- Al4CO4 [Cmc21]: r2SCAN meta-GGA volume per atom 12.4 Å³ per atom; vs measured: volume 12.46 Å³/atom (diffraction)
- hexagonal Hf2N2Se [P63/mmc, #194], selenium self-interstitial (Se_i), growth conditions giving the lowest defect formation energy: r2SCAN with HSE06 band edges (remark: further charges may be stable) defect formation energy of the +3 charge state for EF at the valence band edge 5.28 eV, defect formation energy of the +2 charge state for EF at the valence band edge 5.01 eV, defect formation energy of the +1 charge state for EF at the valence band edge 5.73 eV, defect formation energy of the 0 charge state for EF at the valence band edge 6.32 eV
- MgIr2O6 [P42/mnm]: r2SCAN meta-GGA volume per atom 10.5 Å³ per atom
- L12-ordered Pt3Co, Al at infinite dilution: r2SCAN meta-GGA (remark: it replaces Co; with a chemical potential of -0.44 eV for the replaced atom) solution energy relative to the elemental solute -2.62 eV
- tetragonal GaAgSiSe4 [I-4, #82], silver-on-gallium antisite defect (Ag_Ga): r2SCAN+rVV10 with HSE06 band edges (remark: further charges may be stable) number of unpaired electrons (q = -1) 1, number of unpaired electrons (q = -2) 0.00
- rhombohedral PdZnF6 [R-3, #148], palladium-on-zinc antisite defect (Pd_Zn), growth conditions giving the lowest defect formation energy: r2SCAN with HSE06 band edges (remark: further charges may be stable) formation energy (EF = Eg/2) 0.06 eV
- rhombohedral IrCa4O6 [R-3c, #167], neutral calcium monovacancy (V_Ca), Wyckoff 6a, (x, y, z) = (0, 0, 0.25), Ca-rich chemical potentials: r2SCAN meta-GGA E_form 5.22 eV
- CaSn(BO3)2 [R-3], Ca on Sn's site: HSE06 hybrid DFT (remark: further charges may be stable) E(−1/−2) - E_VBM 1.68 eV, E_CBM - E(−1/−2) 4.20 eV
- delafossite CuYO2 [R-3m, #166], chlorine substitutional on oxygen (Cl_O), growth conditions giving the lowest defect formation energy: r2SCAN with HSE06 band edges (remark: further charges may be stable) formation energy (EF = Eg/2) 2.42 eV
- Ba2LaSbO6 [R-3], K on Ba's site: r2SCAN with HSE06 band edges number of unpaired electrons (q = +1) 0.00, number of unpaired electrons (q = 0) 1, number of unpaired electrons (q = -1) 0.00
- A-lanthanum oxide: r2SCAN meta-GGA ΔEf -3.68 eV per atom; vs measured: formation enthalpy -1797 kJ/mol
- A15 Ta3Au [Pm-3n], (100) surface, ending in half a plane of Ta over Ta2Au: r2SCAN meta-GGA vacuum work function 4.21 eV
- bixbyite In2O3 [Ia-3], C on O's site next to W on In's site: r2SCAN meta-GGA (remark: a level of C_O–W_In may be missing) minimum computed energy of the pair at 3.83 Å relative to the pair at its shortest separation (total charge +1) 1.27 eV, minimum computed energy of the pair at 4.03 Å relative to the pair at its shortest separation (total charge +1) 1.67 eV, minimum computed energy of the pair at 4.28 Å relative to the pair at its shortest separation (total charge +1) 1.78 eV, minimum computed energy of the pair at 4.3 Å relative to the pair at its shortest separation (total charge +1) 1.97 eV, minimum computed energy of the pair at 4.31 Å relative to the pair at its shortest separation (total charge +1) 1.40 eV, minimum computed energy of the pair at 4.34 Å relative to the pair at its shortest separation (total charge +1) 1.40 eV
- orthorhombic InLa3S6 [P21212, #18], (010) surface plane, terminated by a half layer of In, with S beneath, from the bulk band edges: HSE06 hybrid DFT ionization potential 6.61 eV
- triclinic KSb2Se4 [P-1, #2], (10-1) surface plane, K-terminated, with Se beneath: r2SCAN+rVV10 Δz of surface K (positive away from the slab center) -0.28 Å
- monoclinic Cu6Ca5O12 [P2/c, #13], (120) surface plane, terminated by 5 O, with 2 O beneath: r2SCAN meta-GGA surface energy per unit area 0.83 J/m2
- A15 GaMo3, neutral molybdenum monovacancy (V_Mo), under molybdenum-rich conditions: r2SCAN meta-GGA E_form 3.05 eV
- monoclinic IGZO [P2/m, #10], aluminum-hafnium pair (Al_Ga–Hf_In), ordered arrangement of the alloy atoms: PBE0 pairing energy ((Al_Ga-Hf_In)⁺¹ from Al_Ga⁰ + Hf_In⁺¹, > 0 is attractive) 0.06 eV
- monoclinic barium trimolybdate [P21/c, #14], yttrium substitutional on barium (Y_Ba): r2SCAN with HSE06 band edges (remark: further charges may be stable) ZPL (h⁺ capture at q = 0) 3.16 eV, reorganization energy for hole capture by the q = 0 defect 0.76 eV, mean phonon energy ħω for hole capture at q = 0 85 meV, lower bound on the electron–phonon coupling strength (Huang–Rhys S) for hole capture at defect charge 0 8.9, classical hole capture barrier from the configuration coordinate diagram (initial charge 0) 1.88 eV, luminescence peak if a centre of charge 0 captures a hole radiatively 2.40 eV
- tetragonal BiMgBaF [P4/nmm, #129], fluorine-on-bismuth antisite defect (F_Bi): r2SCAN+rVV10 with HSE06 band edges (remark: further charges may be stable) number of unpaired electrons (q = +2) 0.00, number of unpaired electrons (q = +1) 1, number of unpaired electrons (q = 0) 0.00
- VPt [P4/mmm], (001) surface, ending in Pt over V and, on the other side, ending in V over Pt: r2SCAN meta-GGA average surface energy 2.71 J/m2, mean surface stress (fxx + fyy)/2 (tension positive) 0.1 N/m
- monoclinic ordered Hf0.5Zr0.5O2 [Pc, #7], magnesium-magnesium pair (Mg_Hf–Mg_Hf), ordered arrangement of the alloy atoms: HSE06 hybrid DFT (remark: the host may rearrange around Mg_Hf–Mg_Hf(0); the host may rearrange around Mg_Hf(+1); a lower state of Mg_Hf(+1) may be missing) pairing energy (Fermi level at the host's own trapped hole's level, > 0 is attractive) 1.05 eV
- Al0.125Sc3.875C3 [I-43d, #220], configurationally random alloy: r2SCAN meta-GGA mixing energy -8.0 meV atom⁻¹, enthalpic interaction parameter -0.461 eV per shared site, density 3.81 g cm⁻³, excess volume relative to Vegard's law 0.5 %
- diamond cubic silicon [Fd-3m, #227], sulfur-oxygen pair (S_Si–O_i): HSE06 hybrid DFT (remark: shallow levels aren't counted) highest stable charge state 2 e, lowest stable q 0 e